First-principles data

| compound | symmetry | system | functional | remark | result | measured |
|---|---|---|---|---|---|---|
| InGaSb2O8 | P-1 | - | MACE-MPA-0 (machine-learned potential) | - | volume per atom 11.9 Å3/atom | - |
| ordered Mg₀.₄Zn₀.₆O | Cm, no. 8 | - | r2SCAN | - | electron effective mass 0.28 mₑ | - |
| SrRuNiO₆ | P312, no. 149 | - | MACE-MPA-0 (machine-learned potential) | - | lowest ω_opt(Γ) (< 0 if imaginary) -105.3 cm-1 | - |
| Re₃Ga | Fm3̄m, no. 225 | - | HSE06 | - | volume per atom 14.4 Å3/atom | - |
| ZnMnSn | P4/nmm, no. 129 | in the unit cell of MgMnSn | AM05 | - | density of states N(E) averaged over approximately EF ± 0.2 eV 0.767 states/eV per atom; spin polarization ratio near the Fermi energy -23.68 %; largest atomic spin magnetic moment 2.867 μB | - |
| silver indium sulfide (AgInS₂) | Pmn2₁, no. 31 | - | LDA | doubtful: it includes the strain energy of another functional's geometry | enthalpy of formation -0.40 eV atom⁻¹ | - |
| ordered Mg₀.₅Cd₀.₂₅Zn₀.₂₅Te | P4̄m2, no. 115 | under biaxial strain of +3% in the (110) plane, other dimensions fixed | LDA+U | doubtful | static dielectric constant 10.2 | - |
| RbKAuAs | P2₁/m, no. 11 | - | BEEF-vdW | - | enthalpy of formation -0.52 eV atom⁻¹ | - |
| ordered Ga₀.₂₅Al₀.₇₅P₀.₇₅Sb₀.₂₅ | Cm, no. 8 | - | HISS | - | electron effective mass 0.22 mₑ | - |
| LaAgSeTe | R3̄m, no. 166 | - | SevenNet-l3i5 (machine-learned potential) | without LO-TO splitting | top zone-centre optical mode 159 cm-1 | - |
| LiSc2In | Cmcm | - | PET-OMAD-S (machine-learned potential) | - | lowest ω_opt(Γ) (< 0 if imaginary) 45.46 cm-1 | - |
| Zn₂RhCu | P4mm, no. 99 | - | PBEsol | - | density of states N(E) averaged over approximately EF ± 0.2 eV 0.430 states/eV per atom; average vF 5.196 10⁵ m/s; C11 144.4 GPa; C12 159.8 GPa; C13 143.3 GPa; C33 193.2 GPa | - |
| tantalum tetrafluoride (TaF₄) | I4/mmm, no. 139 | - | LDA | - | lowest ω_opt(Γ) (< 0 if imaginary) 115.4 cm-1 | - |
| Cu2InGaSe2S2 | Fmm2 | - | AM05 | doubtful: the gap is so narrow that the bands may be crossed or inverted | calculated lowest direct bandgap 0.096 eV | Cu2InGaSe2S2 (alloy, I-42d): band gap 1.56 eV (nanostructure, 295 K, optical absorption) |
| Ca2AlN4 | I4/mmm | on the lattice of Ca2AlO4 | PBEsol | - | density of states N(E) averaged over approximately EF ± 0.2 eV 0.775 states/eV per atom | - |
| IrPt | P4/mmm, no. 123 | - | r2SCAN | - | ρλ product along [001] 3.530 10⁻¹⁶ Ω m² | - |
| ZrTi2C | Cmmm | - | PBEsol | - | density of states N(E) averaged over approximately EF ± 0.2 eV 0.894 states/eV per atom; average vF 2.764 10⁵ m/s; arithmetic mean of the Voigt and Reuss shear moduli 65.61 GPa; Hill Young's modulus EH 168.7 GPa; ħω_p (directional average) 3.951 eV; (ρλ)_avg over directions 10.85 10⁻¹⁶ Ω m² | - |
| Al₂SeSTe | Cc, no. 9 | - | r2SCAN | - | calculated lowest direct bandgap 3.183 eV | - |
| HfHgS₂ | P3m1, no. 156 | - | PBEsol | - | enthalpy of formation -1.16 eV atom⁻¹ | - |
| GaGeSb | P-3m1 | - | r2SCAN | - | density of states N(E) averaged over approximately EF ± 0.2 eV 0.053 states/eV per atom | - |
| MgScSe2 | R-3m | - | PET-OMat-S (machine-learned potential) | - | arithmetic mean of the Voigt and Reuss shear moduli 38.72 GPa; Hill Young's modulus EH 97.80 GPa; C11 116.3 GPa; C12 41.35 GPa; C13 46.90 GPa; C33 115.5 GPa | - |
| Y₆Al₂N | Fm3̄m, no. 225 | - | r2SCAN | without LO-TO splitting | top zone-centre optical mode 402 cm-1 | - |
| ordered Zn₀.₈Hg₀.₂S₀.₂Te₀.₈ | R3m, no. 160 | - | BLYP | - | calculated band gap Eg 0.00 eV | - |
| TiWCN | Amm2 | - | SevenNet-0 (machine-learned potential) | - | K0 261 GPa | - |
| HfGeS₂ | R3̄m, no. 166 | in the unit cell of HfSnS₂ | HSE06 | without LO-TO splitting | top zone-centre optical mode 336 cm-1 | - |
| KAgAsCl₆ | C2, no. 5 | - | r2SCAN | - | volume per atom 29.3 Å3/atom | - |
| Ge2BiInTe5 | Cm | - | r2SCAN | - | crystal density 6.175 g cm⁻³; mean nearest-neighbour distance 2.791 Å; cell length a 13.47 Å; unit-cell edge length b 6.111 Å; lattice parameter c 9.880 Å; β angle of the conventional unit cell 132.9 deg | - |
| LaCoBN | P4/nmm | - | PBEsol+DMFT | - | largest local d moment surviving at long times in the paramagnet 0.099 μB; max. instantaneous d moment 1.407 μB; quasiparticle mass enhancement factor m*/mb 1.209 | - |
| BaPt4Au | P-6m2 | - | HSE12s | - | volume per atom 19.7 Å3/atom | - |
| Zn₃Al₂S₅Se | R3, no. 146 | - | WC | - | calculated band gap Eg 2.20 eV | - |
| Al3GaPAsSb2 | Amm2 | - | PBEsol | - | lowest ω_opt(Γ) (< 0 if imaginary) 49.59 cm-1 | - |
| Cu₂Ga₂GeO₆ | C2/m, no. 12 | at a pressure of 9 GPa | PBEsol | - | volume per atom 11.0 Å3/atom | - |